Simulation summary

r²SCAN predicts that CaRuO₄ (#141) has a net magnetic moment μ of 0.00 Bohr magnetons per atom.
r2SCAN+U gives CaCo4O8 (C2/m) a net magnetic moment μ of 0.00 Bohr magnetons per atom.
r2SCAN+U predicts that SrVF₆ (#2) has a net magnetic moment μ of 0.12 Bohr magnetons per atom.
r2SCAN+U gives Cr2MoO6 (P42/mnm) a net magnetic moment μ of 0.00 Bohr magnetons per atom.
r²SCAN gives LaCo2As2 (I4/mmm) a net magnetic moment μ of 0.41 Bohr magnetons per atom. Measurements on it find a net moment of 0.176 μB/atom (with 1.98 Co atoms per formula unit, at 10 K, from the magnetisation in a field, on a polycrystal).
r²SCAN gives GdCuO₃ (#62) a net magnetic moment μ of 0.00 Bohr magnetons per atom.
r2SCAN+rVV10 gives CuTa₂F₁₂ (#2) a net magnetic moment μ of 0.07 Bohr magnetons per atom.
r²SCAN predicts that discandium carbide (Sc₂C) (#164) has a net magnetic moment μ of 0.00 Bohr magnetons per atom.
r2SCAN+U predicts that Sr₂BiFeO₆ (#14) has a net magnetic moment μ of 0.00 Bohr magnetons per atom.
r2SCAN+U gives InMoF₆ (#148) a net magnetic moment μ of 0.38 Bohr magnetons per atom.
r2SCAN+U gives Mg₂FeF₆ (#136) a net magnetic moment μ of 0.44 Bohr magnetons per atom.
r2SCAN+U+rVV10 gives Rb₃Mn₂Cl₇ (#139) a net magnetic moment μ of 0.00 Bohr magnetons per atom.
r2SCAN+U gives V₂MoO₆ (#136) a net magnetic moment μ of 0.44 Bohr magnetons per atom.
r2SCAN+U gives Sr₂FeOsO₆ (#225) a net magnetic moment μ of 0.00 Bohr magnetons per atom.
r2SCAN+U predicts that NaMnGe₂O₆ (#15) has a net magnetic moment μ of 0.40 Bohr magnetons per atom.
r²SCAN gives Ba₆Fe₈S₁₅ (#87) a net magnetic moment μ of 0.00 Bohr magnetons per atom.
r²SCAN gives europium fluorochloride (EuClF) (#129) a net magnetic moment μ of 2.33 Bohr magnetons per atom.
r2SCAN+rVV10 gives copper(II) hexafluoroantimonate (CuSb₂F₁₂) (#2) a net magnetic moment μ of 0.00 Bohr magnetons per atom.
r2SCAN+U gives SrCaCo(PO4)2 (P-1) a net magnetic moment μ of 0.00 Bohr magnetons per atom.
r²SCAN predicts that Yb₂Ni₃B₆ (#65) has a net magnetic moment μ of 0.00 Bohr magnetons per atom.
r²SCAN gives TlSr₂YCu₂O₇ (#123) a net magnetic moment μ of 0.00 Bohr magnetons per atom.
r²SCAN predicts that KCu(CO3)F (Pmc21) has a net magnetic moment μ of 0.00 Bohr magnetons per atom.
r2SCAN+U predicts that FePdSbO₆ (#163) has a net magnetic moment μ of 0.00 Bohr magnetons per atom.
r2SCAN+U+rVV10 gives scacchite (manganese chloride) a net magnetic moment μ of 0.00 Bohr magnetons per atom.